RuMnAs in P4/nmm, No. 129 by r²SCAN → maximum local magnetic moment 3.95 μB, saturation magnetization 0.00 T, absolute value of the spin polarization at E_F 0.0 %, energetic preference for ferromagnetism over the lowest-lying alternative ordering -47 meV per magnetic atom; vs observed: RuMnAs (P-62m): net moment 1.32 μB/atom (from the saturation magnetisation)
VNa5O4F2 in P21/c, No. 14 by DD-r2SCANH → DD-r²SCANH direct–fundamental gap difference E_g,dir − E_g 0.11 eV
LaAgCs2Cl6 in Fm-3m, No. 225 by r²SCAN → ε_∞ (r2SCAN) 2.99
FeScO3 in R3m by r2SCAN+U+rVV10 → net magnetic moment μ 0.00 Bohr magnetons per atom
MoRbF4 in C2, No. 5 by r²SCAN → net magnetic moment μ 0.00 Bohr magnetons per atom
MnHg2I6 in P42/nmc, No. 137 by r2SCAN+U+rVV10 → maximum local magnetic moment 4.51 μB, saturation magnetization 0.00 T, energetic preference for ferromagnetism over the lowest-lying alternative ordering -30 meV per magnetic atom
CdRuZr2 in P4/mmm, No. 123 by r²SCAN → rigidity modulus 45 GPa, modulus of elasticity in tension 122 GPa
AlMg2CuSe4 in I-4, No. 82 by r2SCANh → calculated band gap E_g 2.69 eV
CoMnThSi2 in I4/mmm, No. 139 by r²SCAN → average volume per atom 16.8 A^3/atom
Co2La2O5 in Ima2, No. 46 by HSE06 → average volume per atom 13.6 A^3/atom
CoFe3LiSi5 in Cm, No. 8 by r²SCAN → net magnetic moment μ 0.00 Bohr magnetons per atom
IrAgCs2Cl6 in Fm-3m, No. 225 by GGA-PBE → net magnetic moment μ 0.00 Bohr magnetons per atom
V3C2 in Cmcm, species: Cu Si by r²SCAN → negative of the reaction energy with solid Cu 0 eV per Cu atom, first-step mass gain due to Cu uptake 0.0 %, driving force (−ΔE) for reaction with solid Si 1.24 eV per Si atom, first-step mass gain due to Si uptake 5.3 %
Ba2LuBiO6 in Fm-3m by HSE06 → calculated minimum direct band gap 3.45 eV
Rh3Hf3Ge2Sb in P-62m, No. 189 by r²SCAN → average volume per atom 17.2 A^3/atom
Hf3O4S2 in P-3m1, No. 164 by r2SCAN+rVV10 → enthalpy of formation -3.12 eV atom⁻¹
La4Ba2Na2O9 in R-3m, No. 166 by r²SCAN → enthalpy of formation -3.05 eV atom⁻¹
Zr3Te3SeS in R-3m by r2SCAN+rVV10, from the Fermi surface → ⟨ħω_p⟩ 2.24 eV
Zr2Sc7Cl11 in Amm2, No. 38 by r²SCAN → average volume per atom 27.2 A^3/atom
LiNbO3-type OsLiO3 in R3c, No. 161 by r2SCAN with spin-orbit coupling → canting angle of the magnetic moments 0.00 deg, canting-induced net magnetic moment per magnetic atom 0.000 μB
TiB4O8 in I-42m by HSE06 → enthalpy of formation -2.61 eV atom⁻¹
Nd5GeSb3 in P63/mcm, No. 193 by r²SCAN → enthalpy of formation -1.19 eV atom⁻¹
Pt2Fe4Y in P42/mnm, No. 136 by r²SCAN → volumetric mass density 10.40 g/cc, decomposition energy ΔE_d (compound minus competing phases) 99 meV per atom, cohesive energy E_c 5.30 eV atom⁻¹, DOS(E_F) 0.41 per eV per atom
BeSiO3 in Pbcm by r2SCAN0 → calculated minimum direct band gap 9.01 eV, volumetric mass density 2.74 g/cc, decomposition energy ΔE_d (compound minus competing phases) 26 meV per atom